| Formula | Symmetry | measured | Method | Result |
|---|---|---|---|---|
| Mg2GeO4 | P-3m1 | Mg2GeO4 (spinel, Fd-3m): optical gap = 5.1 eV (film, spectroscopic ellipsometry) | hybrid DFT (HSE06) | calculated least direct gap 5.43 eV; calculated band gap with spin-orbit coupling 5.43 eV |
| ZnSn(BO3)2 | R-3 | - | hybrid DFT (HSE06) | calculated least direct gap 5.54 eV |
| tetragonal ordered ZnSe0.5S0.5 | P-4m2 | - | hybrid DFT (HSE06) | calculated least direct gap 2.76 eV; calculated band gap with spin-orbit coupling 2.66 eV |
| tetragonal germanium ditelluride (GeTe2) | I-42d | - | r2SCAN+rVV10 | calculated least direct gap 1.17 eV |
| orthorhombic Cu2MnSe4Si | Pmn21 | - | hybrid DFT (HSE06) | calculated least direct gap 2.10 eV |
| 1T-germanium(IV) sulfide | P-3m1 | GeS2 (amorphous): optical gap = 3.2 eV (298 K, approximate) | hybrid DFT (HSE06) | calculated least direct gap 2.03 eV; calculated band gap with spin-orbit coupling 1.44 eV |
| BeSnP2 | I-42d | - | hybrid DFT (HSE06) | calculated least direct gap 1.76 eV |
| zincblende cuprous chloride | F-43m | band gap = 3.39 eV (low temperature, exciton energy plus binding energy, exciton spectroscopy) | hybrid DFT (HSE06) | calculated least direct gap 2.41 eV |
| trigonal InS3Si | P-31m | - | hybrid DFT (HSE06) | calculated least direct gap 3.00 eV; density 3.13 g/cm³; energy above competing phases 45 meV/atom |
| triclinic BrCuP4S3 | P-1 | - | hybrid DFT (HSE06) | calculated least direct gap 3.11 eV |
| tetragonal CuF6Ta | P42/mcm | - | hybrid DFT (HSE06) | calculated least direct gap 2.99 eV |
| cubic trilithium bismuthide | Fm-3m | band gap = 0.7 eV (thermal gap) | hybrid DFT (HSE06) | calculated least direct gap 1.55 eV; calculated band gap with spin-orbit coupling 0.20 eV |
| monoclinic BaRh2Si9 | C2/c | - | hybrid DFT (HSE06) | calculated least direct gap 0.55 eV; calculated band gap with spin-orbit coupling 0.35 eV |
| orthorhombic Na2O7Si2Zn2 | C2221 | - | hybrid DFT (HSE06) | calculated least direct gap 5.49 eV |
| orthorhombic I3RbSr | Cmcm | - | hybrid DFT (HSE06) | calculated least direct gap 4.92 eV; calculated band gap with spin-orbit coupling 4.49 eV |
| orthorhombic Ca3MgO4 | Cmmm | - | hybrid DFT (HSE06) | calculated least direct gap 5.67 eV |
| orthorhombic Mg2N8Si5 | Pmn21 | - | hybrid DFT (HSE06) | calculated least direct gap 4.97 eV |
| orthorhombic AsCuK2 | Cmcm | - | hybrid DFT (HSE06) | calculated least direct gap 2.02 eV; calculated band gap with spin-orbit coupling 1.87 eV |
| orthorhombic CaO5V2 | Pmmn | - | r2SCANh | calculated least direct gap 2.54 eV; density 3.71 g/cm³; energy above competing phases -26 meV/atom |
| Ga2AlAsTe3 | Cm | - | r2SCAN+rVV10 | calculated least direct gap 0.47 eV |
| orthorhombic Ba2GeS4 | Pnma | - | hybrid DFT (HSE06) | calculated least direct gap 3.36 eV |
| monoclinic NaO3PbRb | C2/c | - | HSEsol | calculated least direct gap 2.78 eV; density 6.00 g/cm³; energy above competing phases 30 meV/atom |
| monoclinic Mo3Na2O16Te3 | C2 | band gap = 2.95 eV | hybrid DFT (HSE06) | calculated least direct gap 3.80 eV; calculated band gap with spin-orbit coupling 3.68 eV |
| rhombohedral AlCdSbTe | R3m | - | hybrid DFT (HSE06) | calculated least direct gap 1.70 eV; density 5.05 g/cm³; energy above competing phases 21 meV/atom |